DFT results

A silicon atom occupying a carbon lattice site in YScCS [No. 186] (1 in every 8 substituted) was studied in HISS, where its calculated widest gap near the Fermi level equals 0.511 eV and its calculated gap between filled and empty levels equals 0.511 eV.
Sr₂ZrSnO₆ [No. 12] was studied in HSE06, where its calculated widest gap near the Fermi level equals 5.766 eV and its calculated gap between filled and empty levels equals 5.766 eV.
Within HSE06+D3(BJ), the neutral oxygen vacancy (next to 4 Mg) in ordered Mg₁.₅Zn₀.₅SnO₃ [No. 6] (simulation box of 24 atoms) is found to have a calculated widest gap near the Fermi level of 1.426 eV and a calculated gap between filled and empty levels of 1.426 eV.
A neutral Te vacancy in FrRb3Te2 [P-4m2] (24-atom cell) was studied in r2SCAN+rVV10, where its calculated widest gap near the Fermi level equals 1.380 eV and its calculated gap between filled and empty levels equals 0.469 eV.
Within HSE06, LaY₂AlO₆ [No. 31] is found to have a calculated widest gap near the Fermi level of 5.247 eV and a calculated gap between filled and empty levels of 5.247 eV.
The neutral selenium vacancy (site 2 of 4) in CrPSe₄ [No. 2] (simulation box of 36 atoms) was studied in HISS, where its calculated widest gap near the Fermi level equals 1.615 eV, its calculated gap between filled and empty levels equals 1.615 eV, its net spin moment of the cell equals 18 μB and its largest spin moment on one atom equals 3.261 μB.
As measured, Ge0.8Si0.2 (diamond, random alloy, Fd-3m) has a band gap of 0.85 eV (300 K). ordered Ge₀.₈Si₀.₂ [No. 12] was studied in mBJ, where its calculated widest gap near the Fermi level equals 1.038 eV and its calculated gap between filled and empty levels equals 1.038 eV.
The neutral arsenic self-interstitial in BeAs₂ [No. 14] (simulation box of 48 atoms) was studied in evGW0@r2SCAN, where its calculated widest gap near the Fermi level equals 0.887 eV and its calculated gap between filled and empty levels equals 0.887 eV.
As measured, Rb2ZrCl4Br2 (alloy, Fm-3m) has an optical gap of 3.78 eV (optical band gap). Within HSE06, Rb₂ZrCl₄Br₂ [No. 87] is found to have a calculated widest gap near the Fermi level of 4.471 eV and a calculated gap between filled and empty levels of 4.471 eV.
Within HSE06, a neutral In vacancy in CsK2InCl6 [R3] (40-atom cell) is found to have a calculated widest gap near the Fermi level of 2.519 eV, a calculated gap between filled and empty levels of 2.519 eV, a net spin moment of the cell of 3 μB and a largest spin moment on one atom of 0.456 μB.
Within rMS-RPBEl, a phosphorus atom occupying a carbon lattice site in RbCN₄HO [No. 2] (1 in every 6 substituted) is found to have a calculated widest gap near the Fermi level of 1.897 eV and a calculated gap between filled and empty levels of 1.299 eV.
A tungsten atom occupying a rhenium lattice site in NiRe₂O₈ (nickel perrhenate) [No. 164] (1 in every 6 substituted) was studied in OFR2, where its calculated widest gap near the Fermi level equals 1.741 eV and its calculated gap between filled and empty levels equals 0.075 eV.
Within HSE06+D3(BJ), neutral antisite sulfur on the selenium sublattice in ordered Ga₀.₅Al₀.₅Se₀.₅S₀.₅ [No. 156] (simulation box of 36 atoms) is found to have a calculated widest gap near the Fermi level of 2.112 eV and a calculated gap between filled and empty levels of 2.112 eV.
In the lab, undoped BP (F-43m) shows a band gap of 2.0 eV (298 K). A gold atom occupying a boron lattice site in wurtzite boron phosphide (1 in every 36 substituted) was studied in GFN1-xTB (tight binding), where its calculated widest gap near the Fermi level equals 1.648 eV and its calculated gap between filled and empty levels equals 0.000 eV.
A neutral F interstitial in Pb4SnS4Se [Cm] (30-atom cell) was studied in HSE06, where its calculated widest gap near the Fermi level equals 0.710 eV and its calculated gap between filled and empty levels equals 0.000 eV.
Within PBEsol0, an aluminum atom occupying a gallium lattice site (next to 2 As and 2 Se) in AgGa₃As₂Se₂ [No. 115] (1 in every 12 substituted) is found to have a calculated widest gap near the Fermi level of 1.579 eV and a calculated gap between filled and empty levels of 1.579 eV.
Within HSE06, a copper atom occupying a mercury lattice site in Ag₂HgSiSe₂Te₂ [No. 5] (1 in every 4 substituted) is found to have a calculated widest gap near the Fermi level of 0.847 eV and a calculated gap between filled and empty levels of 0.000 eV.
The neutral lanthanum vacancy in SrLaAsS [No. 160] (simulation box of 28 atoms) was studied in PBEsol, where its calculated widest gap near the Fermi level equals 0.594 eV and its calculated gap between filled and empty levels equals 0.000 eV.
A bismuth atom occupying a tungsten lattice site (next to 5 S and 1 Te) in a sheet of ordered WS₁.₅Te₀.₅ (1 in every 12 substituted) was studied in HISS, where its calculated widest gap near the Fermi level equals 0.836 eV, its calculated gap between filled and empty levels equals 0.836 eV, its net spin moment of the cell equals 1 μB and its largest spin moment on one atom equals 0.358 μB.
A phosphorus atom occupying an oxygen lattice site (site 4 of 4) in KSO₄ [No. 2] (1 in every 16 substituted) was studied in mBJ, where its calculated widest gap near the Fermi level equals 5.346 eV and its calculated gap between filled and empty levels equals 5.346 eV.
A selenium atom occupying a nitrogen lattice site in CuPN₂ [No. 122] (1 in every 20 substituted) was studied in HSE06, where its calculated widest gap near the Fermi level equals 1.183 eV, its calculated gap between filled and empty levels equals 1.183 eV, its net spin moment of the cell equals 1 μB and its largest spin moment on one atom equals 0.210 μB.
Within DSH, In3AlAs4 [Cm] is found to have a calculated widest gap near the Fermi level of 0.936 eV and a calculated gap between filled and empty levels of 0.936 eV.
RuCd₂C₆N₆ [No. 162] was studied in DD-RSH-CAM, where its calculated widest gap near the Fermi level equals 5.726 eV and its calculated gap between filled and empty levels equals 5.726 eV.
The neutral cobalt vacancy in FrCoF₃ [No. 194] (simulation box of 30 atoms) was studied in r2SCAN+rVV10 (remark: doubtful: the run may have ended in a false, metastable or unconverged electronic or spin state), where its calculated widest gap near the Fermi level equals 1.288 eV and its calculated gap between filled and empty levels equals 0.172 eV.
Within HSE06, a tin atom occupying a tantalum lattice site in monoclinic lanthanum tantalate (with 12.5% tin) is found to have a calculated widest gap near the Fermi level of 3.243 eV, a calculated gap between filled and empty levels of 1.946 eV, a net spin moment of the cell of 1 μB and a largest spin moment on one atom of 0.524 μB.
When undoped TaIrGe (cubic half-Heusler (LiAlSi-type), F-43m) is measured, the band gap is 1.64 eV (ceramic, 300 K, UV-vis diffuse reflectance). A ruthenium atom occupying an iridium lattice site in half-Heusler TaIrGe (1 in every 8 substituted) was studied in HSE06, where its calculated widest gap near the Fermi level equals 1.386 eV and its calculated gap between filled and empty levels equals 0.000 eV.
Bi substituting for Sn in MgSnP2O8 [C2/m] (1 in 4) was studied in HSE06, where its calculated widest gap near the Fermi level equals 3.110 eV, its calculated gap between filled and empty levels equals 1.036 eV, its net spin moment of the cell equals 1 μB and its largest spin moment on one atom equals 0.162 μB.
Within r2SCAN0, Ag substituting for W (5-fold site) in La2W2O9 [P-1] (1 in 4) is found to have a calculated widest gap near the Fermi level of 3.362 eV, a calculated gap between filled and empty levels of 3.362 eV, a net spin moment of the cell of 1 μB and a largest spin moment on one atom of 0.852 μB.
Within TM, rocksalt strontium polonide is found to have a calculated widest gap near the Fermi level of 1.588 eV and a calculated gap between filled and empty levels of 1.588 eV.
Experimentally, MgZn2O3 (alloy, P63mc) has a band gap of 3.99 eV (film, optical transmission). An aluminum atom occupying a zinc lattice site in MgZn₂O₃ [No. 139] (with 25% aluminum) was studied in HSE06, where its calculated widest gap near the Fermi level equals 1.794 eV and its calculated gap between filled and empty levels equals 0.000 eV.
The neutral silver vacancy (5-fold site) in Ag₃MnP₂O₈ [No. 2] (simulation box of 42 atoms) was studied in DD-r2SCANH, where its calculated widest gap near the Fermi level equals 2.613 eV, its calculated gap between filled and empty levels equals 2.613 eV, its net spin moment of the cell equals 11 μB and its largest spin moment on one atom equals 3.532 μB.
Within MN15-L, LiHfPtAl [No. 216] is found to have a calculated widest gap near the Fermi level of 1.337 eV and a calculated gap between filled and empty levels of 1.337 eV.